r²SCAN predicts that Y2CO (C2/c) has a volume of 15 Å^3/atom.
r²SCAN gives Mg3Ag2Au (P-3m1) a volume of 18 Å^3/atom.
r²SCAN gives Rh2PtCu (R3m) a volume of 14 Å^3/atom.
r2SCAN+rVV10 predicts that C8H15F3N4O4 (P2_1) has a volume of 9 Å^3/atom.
r2SCAN+rVV10 predicts that KTlHg2Cl6 (C2/c) has a volume of 28 Å^3/atom.
r²SCAN gives YNi2Zn5 (Immm) a volume of 15 Å^3/atom.
r²SCAN gives ordered In0.8Ga0.2 (P-1) a volume of 25 Å^3/atom.
r2SCAN+rVV10 predicts that InSn3Se6 (P2_1/m) has a volume of 27 Å^3/atom.
r²SCAN gives Pm6TeO12 (R-3) a volume of 15 Å^3/atom.
r²SCAN gives MgNbRh2 (I4/mmm) a volume of 15 Å^3/atom.
r²SCAN predicts that BaMg2Al (Cmcm) has a volume of 31 Å^3/atom.
r²SCAN gives L10 FeNi a volume of 11 Å^3/atom. When it is measured, the volume is 11.49 Å³/atom (diffraction).
r²SCAN gives Gd2CuZnAs2O2 (P-4m2) a volume of 17 Å^3/atom.
r²SCAN gives ScZrZn4 (Immm) a volume of 17 Å^3/atom.
r²SCAN predicts that Mn4Ni15Ge (P4/mmm) has a volume of 11 Å^3/atom.
r2SCAN+U+rVV10 predicts that CsMgFe2Cl8 (P-1) has a volume of 28 Å^3/atom.
r²SCAN predicts that K4Na2Si6O15 (C2/c) has a volume of 15 Å^3/atom. When it is measured, the volume is 14.72 Å³/atom (150 K, diffraction).
r²SCAN gives Mn2Au (I4/mmm) a volume of 16 Å^3/atom. Measurements on Mn2Au (I4/mmm) find a volume of 15.76 Å³/atom (diffraction).
r²SCAN predicts that PdAu6Al2 (C2/m) has a volume of 17 Å^3/atom.
r²SCAN predicts that Cs3Ca2H7 (I4/mmm) has a volume of 22 Å^3/atom.
r2SCAN+U gives K3NpMo2O10 (P-1) a volume of 18 Å^3/atom.
r2SCAN+rVV10 gives TlHgBrF2 (P2_1/m) a volume of 22 Å^3/atom.
r²SCAN predicts that Y2Nb3Si4 (P21/c) has a volume of 18 Å^3/atom.
r2SCAN+U predicts that CaPuF6 (R-3m) has a volume of 21 Å^3/atom.